1. B2 VRu (Pm3̄m): DFT (LDA) (remark: doubtful) Fermi velocity averaged over the Fermi surface 3.009 10⁵ m/s
2. WS2 (P63/mmc), -1.5% uniaxial strain along [1-100]: PBE+D3(BJ) (remark: without LO-TO splitting) highest-frequency Γ mode without LO–TO splitting 441 1/cm [observed: unstrained WS2 (P63/mmc): highest zone-centre phonon = 438.3 cm⁻¹ (powder, 300 K, infrared reflectance)]
3. antifluorite lithium selenide (Fm3̄m), +1.5% biaxial strain parallel to (110), zero out-of-plane strain: DFT-PBE calculated band gap 2.95 eV
4. tetragonal tungsten digermanide (I4/mmm), biaxial ε∥ = +1%, (100) plane: DFT-r2SCAN softest optical mode frequency at q = 0 (negative if unstable) 164.4 1/cm
5. Pt2CuAl (P4/mmm), +1% biaxial strain in the (100) plane: DFT-PBE cell parameter along the c axis 3.567 Å, crystal density 14.00 g/cm^3, mean nearest-neighbour (NN) spacing 2.664 Å, shortest Al–X distance (X in the first shell) 2.664 Å, maximum distance from Al to its first-shell neighbors 2.827 Å, relative change in the (100) interplanar spacing -1.018 %
6. monoclinic Pb₂Sn₄SSe₅ (Cm): SCAN (remark: doubtful: the gap is so narrow that the bands may be inverted) electron effective mass 0.18 m₀
7. monoclinic GeSi₂O₆ (C2): DFT-r2SCAN calculated band gap 5.26 eV
8. Sc3Al2InN6 (C2/m): DFT-r2SCAN hole effective mass (harmonic mean over directions) 0.362 m₀
9. cubic perovskite barium titanium oxide: DFT-r2SCAN softest optical mode frequency at q = 0 (negative if unstable) -225.8 1/cm, relative permittivity εr (electronic contribution, averaged over directions) 6.043, direction-averaged n(0) 2.458, birefringence Δn (ne − no) 0.000 [observed: refractive index = 2.42 (cubic, mean index); BaTiO3 (P4mm): electronic permittivity = 5.76 (square of refractive index), size of the birefringence = 0.056 (single crystal, at 546 nm, 298 K)]
10. orthorhombic germanium oxide (C222₁), biaxial ε∥ = -1%, (001) plane: DFT-PBEsol E_strained − E_unstrained 0.946 meV atom⁻¹, average in-plane stress (σxx + σyy)/2 (tensile > 0) -0.631 GPa
11. ZrSnS4, sheet: DFT (LDA) VBM depth below vacuum 6.64 eV
12. monoclinic sodium hydroxide, uniaxial strain ∥ [100]: -1%: GW (G0W0 from PBE) calculated lowest direct bandgap 5.660 eV
13. monoclinic In₃Ga₂AlSb₆ (Cm), biaxial ε∥ = +0.75%, (001) plane: DFT-PBEsol average volume per atom 32.0 A^3/atom
14. trigonal magnesium orthostannate (P3̄m1): MACE-MPA-0 (machine-learned potential) (remark: without LO-TO splitting) highest-frequency Γ mode without LO–TO splitting 673 1/cm
15. hcp cobalt: MACE-MPA-0 (machine-learned potential) average volume per atom 10.9 A^3/atom [observed: volume = 11.08 Å³/atom (diffraction)]
16. orthorhombic AIS (Pmn2₁): DFT-PBE (remark: doubtful: it relaxed to a cell whose proportions differ from the given one's by over 8%) density of states within about 0.4 eV of the Fermi energy 0.086 states/eV per atom, energy difference ΔE with respect to the I4̄2d ordered configuration 69.83 meV atom⁻¹
17. MnP-type nickel monosilicide (Pnma), -3% biaxial strain parallel to (010), zero out-of-plane strain: MACE-MPA-0 (machine-learned potential) E_strained − E_unstrained 28.39 meV atom⁻¹, average in-plane stress (σxx + σyy)/2 (tensile > 0) -13.47 GPa
18. C49 hafnium disilicide (Cmcm): DFT-PBEsol average volume per atom 15.9 A^3/atom [observed: volume = 16.23 Å³/atom (diffraction)]
19. cubic antimony (Fm3̄m): PET-MAD-S 1.6 (machine-learned potential) average volume per atom 27.1 A^3/atom [observed: volume = 24.49 Å³/atom (diffraction)]
20. CsKSnCl6 (F-43m), -0.8% uniaxial strain along [001]: DFT-PBE E_strained − E_unstrained 0.064 meV atom⁻¹, stress along the uniaxial loading direction (positive for tension) -0.080 GPa
21. tetragonal PbTiO₂Te (P4mm): SevenNet-l3i5 (machine-learned potential) (remark: without LO-TO splitting) highest-frequency Γ mode without LO–TO splitting 391 1/cm
22. orthorhombic In₄AlP₅ (Imm2), under 8 GPa pressure: MACE-MPA-0 (machine-learned potential) average volume per atom 23.2 A^3/atom
23. monoclinic MgCrFeO₄ (C2/c): PBE+U net spin moment 0.00 μB per atom
24. orthorhombic RuGa₂ (Fddd): DFT-r2SCAN elastic Debye temperature θD 446.2 K [observed: Debye temperature = 450 K (orthorhombic TiSi2 type, ceramic, from elastic constants, ultrasonic pulse echo)]